Calculated properties

With HSE06 hybrid DFT, we obtain for ReFePd [P3m1] (remark: not the ground state; doubtful) a volume per atom of 13 A^3/atom. With HSE06 hybrid DFT, we obtain for rhombohedral Mg₂AlIn₃Se₈ [R3̄m, #166] a volume per atom of 25 A^3/atom. With PET-OMat-S (machine-learned potential), we obtain for trigonal Ga₂AlBSb₄ [P3m1, #156] a volume per atom of 27 A^3/atom. Calculations on trigonal Mg₂HgZn₅Se₈ [P3m1, #156] (+1.5% uniaxial strain along [11-20]) with r2SCAN meta-GGA yield a volume per atom of 25 A^3/atom. With HSE06 hybrid DFT, we obtain for tetragonal Hg₂Zn₂Se₃Te [P4̄m2, #115] a volume per atom of 27 A^3/atom. Calculations on orthorhombic CaPd₂Pb [Immm, #71] with r2SCAN meta-GGA yield a volume per atom of 20 A^3/atom. Calculations on cubic ZrVRu₂ [Fm3̄m, #225] with MACE-MPA-0 (machine-learned potential) yield a volume per atom of 16 A^3/atom. With AM05, we obtain for monoclinic PbSbO₂Br [P2₁/m, #11] a volume per atom of 22 A^3/atom. With HSE06 hybrid DFT, we obtain for WC-type ZrTe a volume per atom of 24 A^3/atom. As measured, ZrTe (P-6m2) has a volume of 23.63 Å³/atom (diffraction). With DFT-LDA, we obtain for orthorhombic ZrTiGe₂O₈ [Immm, #71] a volume per atom of 10 A^3/atom. Calculations on cubic WO₂ [Fm3̄m, #225] with mBEEF yield a volume per atom of 10 A^3/atom. Experiment gives WO2 (P21/c) a volume of 11.09 Å³/atom (diffraction). Calculations on orthorhombic Ti₃NbNi₂ [Fmm2, #42] with r2SCAN meta-GGA yield a volume per atom of 15 A^3/atom. With r2SCAN meta-GGA, we obtain for cubic CaZn₂In [Fm3̄m, #225] a volume per atom of 20 A^3/atom. Calculations on Au2GaAlSe4 [I-42m] with B1WC yield a volume per atom of 24 A^3/atom. Calculations on orthorhombic TiSn₃O₈ [Immm, #71] with r2SCAN+D3(BJ) yield a volume per atom of 12 A^3/atom. Calculations on rhombohedral GeSbSe₃ [R3̄, #148] with HSE06+D3(BJ) yield a volume per atom of 25 A^3/atom. Calculations on tetragonal AgPN₂ [I4̄2d, #122] (at 12 GPa) with MS0 yield a volume per atom of 10 A^3/atom. Calculations on trigonal Sr₃Ga₃Ge₂SbO₁₄ [P321, #150] with DFT (PBEsol) yield a volume per atom of 13 A^3/atom. With HSE06 hybrid DFT, we obtain for tetragonal V₂NiCu [P4/mmm, #123] a volume per atom of 12 A^3/atom. Calculations on orthorhombic KLi₂Sb [Amm2, #38] with CAM-B3LYP yield a volume per atom of 30 A^3/atom. Calculations on α-cristobalite SiO2 [P41212] with AM05 yield a volume per atom of 15 A^3/atom. Measurements on it find a volume of 14.40 Å³/atom (338 K, diffraction). Calculations on tetragonal RbKCaO₂ [I4mm, #107] with DFT (PBEsol) yield a volume per atom of 24 A^3/atom. With MS-B86bl, we obtain for SrSnO3 [Imma] a volume per atom of 14 A^3/atom. Experiment gives SrSnO3 (Pnma) a volume of 13.13 Å³/atom (diffraction). Calculations on rhombohedral B₂NP [R3m, #160] with GFN1-xTB (tight binding) yield a volume per atom of 9 A^3/atom.